Compound & Space group & Case & experiment & Theory & Remark & Result \\
\hline
BaSrF$_{4}$ & R$\bar{3}$m, no. 166 & (11$\bar{2}$0) surface plane, 4.3 Å film & - & DFT-PBEsol & - & electron affinity 1.1 eV \\
Ti2CoCuSb2 & R3m & (11-20) surface, 6.3 Å film & - & DFT-PBEsol & - & work function 4.4 eV \\
Si$_{4}$GeSn$_{3}$ & R3m, no. 160 & - & - & DFT-PBEsol & - & density of states within about 0.4 eV of the Fermi level 0.147 states/eV per atom \\
Ta$_{3}$V$_{2}$C$_{5}$ & Immm, no. 71 & - & - & PET-MAD-S 1.6 (machine-learned potential) & without LO-TO splitting & highest zone-center phonon 665 cm⁻¹ \\
tsumoite (BiTe) & - & point defect Pb$_{\mathrm{Bi}}$ (site 1 of 3), 1 in 18 & - & DFT (LDA) & doubtful: it includes the strain energy of another functional's geometry & substitution energy -0.1 eV \\
Ga$_{2}$AlNAs$_{2}$ & Imm2, no. 44 & (010) surface plane, 5.7 Å film & - & optB88-vdW & - & computed band gap 0.0 eV \\
TiGaCl$_{6}$ & R3, no. 146 & free-standing 2D crystal, 1 layer & - & DFT (LDA) & - & electron affinity 5.4 eV \\
GeSb$_{2}$Te$_{4}$ & R3m, no. 160 & free-standing 2D crystal, 1 layer & - & DFT-r2SCAN & doubtful & ionization energy 5.3 eV \\
HfGe$_{2}$ & Cmcm, no. 63 & point defect Bi$_{\mathrm{Ge}}$ (6-fold site), 12.5% Bi & - & optB86b-vdW & - & density of states within about 0.4 eV of the Fermi level 0.376 states/eV per atom \\
4H-ZnS & - & - & volume = 19.81 Å³/atom (4-layer polytype, diffraction) & DFT-PBEsol & - & volume 19 Å³ per atom \\
β-GaS & P63/mmc & sheet, 3 layers & GaS (P63/mmc): ionisation energy = 6.5 eV (ultraviolet photoemission in ultrahigh vacuum) & r2SCAN+rVV10 & - & ionization energy 6.1 eV \\
In2GaAsSb2 & Imm2 & (010) surface, 6.7 Å film & - & DFT-PBE & - & electron affinity 4.4 eV \\